First-principles data

MACE-MPA-0 (machine-learned potential) predicts that MnP-type IrSi [#62] has a lowest zone-center optical phonon frequency (negative if imaginary) of 60.19 1/cm.

DFT (PBEsol) gives CaClF [#129] (keeping the SrFCl lattice) (remark: without LO-TO splitting) a highest phonon wavenumber at q = 0 (without LO–TO splitting) of 297 1/cm.

PBE+D3(BJ) gives ReS3SeW [#156] a net spin moment of 0.08 Bohr magnetons per atom.

GFN1-xTB (tight binding) predicts that CGe3Si3Zr [#160] (remark: doubtful: it relaxed to a cell whose proportions differ from the given one's by over 8%; without LO-TO splitting) has a highest phonon wavenumber at q = 0 (without LO–TO splitting) of 582 1/cm.

DFT (PBEsol) predicts that O6Pb2SnTi [#25] ((100) biaxial strain, ε = +2%) has a largest Ti–ligand distance in the first coordination shell of 2.005 Å and an out-of-plane strain ε_⊥ for the (100) orientation of -1.419 %.

LDA (VWN) predicts that AlIn3O6 [#146] (remark: doubtful) has an orientationally averaged effective hole mass (harmonic average) of 2.669 mₑ.

DFT (PBEsol) gives Al2As3Ga [#156] (keeping the GaAl2P3 lattice) a VRH shear modulus G of 40.15 GPa, a Hill Young's modulus E_H of 107.9 GPa, a C11 of 178.8 GPa, a C12 of 88.16 GPa and a C13 of 78.08 GPa.

MACE-MPA-0 (machine-learned potential) gives Al2CdO4 [#62] an incompressibility of 156 GPa.

DFT (PBEsol) predicts that MgCdTe2 [I-42d] (+3% uniaxial strain along [001]) has an elastic strain energy of 2.177 meV per atom and a uniaxial normal stress (compression negative) of 0.721 GPa.

DFT (PBE) gives GeSn [#216] (remark: without LO-TO splitting) a highest phonon wavenumber at q = 0 (without LO–TO splitting) of 216 1/cm.

DFT (PBEsol) gives D022 TaAl3 [I4/mmm] (+2% uniaxial strain along [110]) a cell volume per atom of 15.8 Å³/atom. As measured, unstrained TaAl3 (I4/mmm) has a volume of 15.75 Å³/atom (293 K, diffraction).

DFT-LDA gives MgO a formation energy of -3.06 eV atom⁻¹. As measured, it has a formation enthalpy of -601.7 kJ/mol (periclase, 298 K, coarse crystals).